Calculated properties

## monoclinic BeCo6Si12 [Cm]
r2SCAN results
bulk elastic modulus: 182 GPa

## monoclinic Al2O3 (alumina) [C2/c]
r2SCAN results
magnetization M: 0.00 μ_B/atom

## tetragonal GaNiS4Y [P4_122]
r²SCAN+rVV10 results
theoretical smallest direct gap: 1.25 eV

## orthorhombic NiPd2 [Immm], j: 0.2, double counting: fixed, bands: pbesol, kelvin: 600
PBEsol+DMFT at 600 K with J = 0.2 eV and a fixed double counting results
magnetic-ion character at the poorer band edge in DMFT, set to 0 if gapless or if a wide band determines the gap: 0.00 %

## triclinic VOF (vanadium(III) oxyfluoride) [P1]
r²SCAN+U results
magnetization M: 0.00 μ_B/atom

## monoclinic MoO6Y2 [P2/c], NM calculation
r2SCAN results
calculated density: 5.51 g/cm3
E_coh per atom: 6.63 eV per atom

## cubic S3Sn2Tl2 [I2_13]
r²SCAN+rVV10 results
theoretical smallest direct gap: 1.30 eV

## rhombohedral ISbSr2 [R-3m]
diffusion Monte Carlo on cohesion (with LDA's fixed nodes, against r²SCAN) results
ΔE_coh (DMC − DFT): -0.02 eV per atom

## CsBaSi2NH6F22 [P1]
r2SCAN results
calculated density: 2.80 g/cm3
energy above the convex hull of competing phases: 21 meV atom⁻¹

## tetragonal AlGeMn2(100) surface [I4/mmm]
r2SCAN results
specific surface energy: 1.18 J/m^2

## monoclinic Fe3(OH)9·H2O [P2_1]
r²SCAN+U+rVV10 results
largest local moment: 4.03 μ_B
μ_0M: 0.00 T
energy gain of the FM state over the most stable alternative spin configuration: -126.1 meV per magnetic atom

## cubic CCo3Zn3 [Fd-3m]
PBEsol results
bulk elastic modulus: 210 GPa

## Na2AgCr2O8 [C2/m]
r²SCAN+U results
atomic volume: 13.1 Å^3/atom

## L21 Mn2SiV
r2SCAN results
atomic volume: 11.2 Å^3/atom

## monoclinic Bi15Se6Si14 [Cm], NM calculation
r²SCAN+rVV10 results
enthalpy of formation: -0.07 eV per atom

## tetragonal CuNiPd2 [P4/mmm]
r2SCAN results
atomic volume: 13.1 Å^3/atom

## MnO [Pm-3n]
r²SCAN+U results
E(trial's own order) − E(lowest order found, collinear or not): 0.0 meV per magnetic atom
energy gain of noncollinear order at fixed geometry: 0.0 meV per magnetic atom
stabilisation energy of non-collinear magnetic order with respect to the lowest-energy collinear order: 0.0 meV per magnetic atom
noncoplanar stabilization energy relative to the most stable coplanar or collinear spin configuration: 0.0 meV per magnetic atom
energy gain of the most stable spin configuration, collinear or otherwise, over ferromagnetic alignment: 114 meV per magnetic atom
magnetization allowing for noncollinear spins: 0.00 T

## orthorhombic Al2RhSe5 [Pbam]
r²SCAN+rVV10 results
enthalpy of formation: -0.72 eV per atom

## Mg2In3CrS8 [R-3m]
HSE06 results
theoretical smallest direct gap: 2.60 eV

## orthorhombic GaNO4Sn [Pmn2_1]
r²SCAN+rVV10 results
atomic volume: 12.6 Å^3/atom

## tetragonal CaSc2Si2 [P4_2/mnm]
r2SCAN results
atomic volume: 21.5 Å^3/atom

## LiFePO4 [Pnma]
r²SCAN+U results
bulk elastic modulus: 100 GPa
experimental value: bulk modulus 91.5 GPa (olivine, powder, equation of state)

## rhombohedral AsClTe [R3m], light: 520, lifetime: 1, gap: HSE06, bands: semilocal
a photovoltaic cell's simulation (drift-diffusion, with HSE06's gap and AMSET on r²SCAN's bands) results
power conversion efficiency under 520 nm laser illumination: 41.1 %
open-circuit photovoltage under laser excitation at 520 nm: 1.17 V
short-circuit current per unit incident power under 520 nm laser illumination: 416 mA/W
FF (laser, λ = 520 nm): 85 %

## monoclinic CuFFeH2O3 [P2_1/m]
r²SCAN+U+rVV10 results
enthalpy of formation: -1.37 eV per atom